Formula, Space group, Case, experiment, Functional, Remark, Result
AlN, P63/mmc, -, "AlN (hexagonal, P63mc): formation enthalpy -318 kJ/mol (298.15 K)", r2SCAN, doubtful: it includes the strain energy of another functional's geometry, ΔE_f -1.06 eV atom⁻¹
CsLaCl4, R-3m, at 1.5 GPa, -, PBEsol, -, volumetric strain -5.355 %
monoclinic VTaHfC3, C2/c, -, -, PBE, -, volume per atom 11.0 Å^3/atom
LiInO2, I41/amd, -, -, PET-OMAD-S (machine-learned potential), without LO-TO splitting, highest optical phonon frequency at Γ 555 cm⁻¹
orthorhombic FeTeS, Pmn21, shear strain of +6.75% between the [001] and [100] directions, -, PBEsol, -, wavenumber of the lowest-lying optical phonon at the Brillouin zone centre (negative if imaginary) 126.1 cm⁻¹
Al2SeS, -, freestanding sheet, -, PET-OMat-S (machine-learned potential), without LO-TO splitting, highest optical phonon frequency at Γ 458 cm⁻¹
tetragonal Ni2BaPAs, P4mm, -, -, PBE, -, ΔE_f -0.64 eV atom⁻¹
Sr2HfRuO6, C2/m, -, -, PBE, -, volume per atom 13.1 Å^3/atom
rhombohedral ZnBaSeTe, R3m, -, -, GLLB-SC, -, calculated electronic band gap 2.05 eV
tetragonal Bi2YO4Cl, P4/mmm, -, -, PBE, -, effective mass of electrons 0.26 m₀
Y2PtPdBi2, R3m, -, -, PBEsol, -, calculated electronic band gap 0.00 eV
zinc-blende ZnS, F-43m, -, electron mass 0.2 m_e (infrared cyclotron resonance in pulsed fields), revPBE, -, effective mass of electrons 0.18 m₀
In2TeSe, -, "freestanding sheet, +2% in-plane biaxial strain", -, HSE06, -, E_vac − E_VBM 5.61 eV
trigonal AlGaN2, P3m1, ε_biax = -2.4% in the (11-20) plane, -, PBE, -, "E_strained − E_unstrained 15.30 meV/atom; average in-plane normal stress (+ tensile, − compressive) -9.139 GPa"
WVN2, Pmm2, -, -, LDA (VWN), -, calculated electronic band gap 0.00 eV
orthorhombic MnSO4, Cmcm, "ε_[010] = +1.6%, uniaxial", "MnSO4 (Cmcm): a = 5.267, b = 8.046, c = 6.848 Å (diffraction, on the paper's own axes); unstrained MnSO4 (α, Cmcm): density 3.46 g/cm³ (X-ray density, from lattice constants)", PBE, -, a-axis length 5.305 angstrom; unit-cell parameter b 8.308 angstrom; lattice parameter c 6.897 angstrom; mass per unit volume 3.299 g/cc; avg. NN distance r_NN 1.592 angstrom; minimum first-shell distance around S 1.473 angstrom
hexagonal Ru6Ge2Si, P-6, fixed Pd6Ge2Si cell, -, SCAN, -, magnetic moment 0.38 μ_B/atom
rhombohedral Cd2SeTe, R3m, -, -, LDA, -, volume per atom 29.7 Å^3/atom
hexagonal SiO2, P6422, ε_biax = -1.2% in the (11-20) plane, unstrained SiO2 (P6222): volume 13.23 Å³/atom (diffraction), PBEsol, -, volume per atom 13.6 Å^3/atom
rhombohedral MgSb2VO6, R3, -, -, PBE+U, -, volume per atom 13.3 Å^3/atom
RbGaF4, I-4m2, -, -, PBEsol, -, volume per atom 17.5 Å^3/atom
trigonal Mo2Nb2SSe7, P3m1, ε_biax = +0.5% in the (0001) plane, -, PBE+D3(BJ), -, a-axis length 3.352 angstrom; lattice parameter c 25.00 angstrom; mass per unit volume 6.569 g/cc; avg. NN distance r_NN 2.542 angstrom; minimum first-shell distance around Mo 2.541 angstrom; maximum distance from Mo to its first-shell neighbors 2.543 angstrom
rocksalt RbBr, Fm-3m, "ε_[001] = -3%, uniaxial", -, PET-OMAD-S (machine-learned potential), -, E_strained − E_unstrained 4.035 meV/atom; tension-positive uniaxial stress -1.175 GPa
monoclinic AlTi, P2/m, shear strain of +1.5% between the [001] and [010] directions, -, PBEsol, -, "near-Fermi-level density of states (DOS, window half-width ≈ 0.2 eV) 0.710 states/eV per atom; E_strained − E_unstrained 1.085 meV/atom; shear stress 1.442 GPa"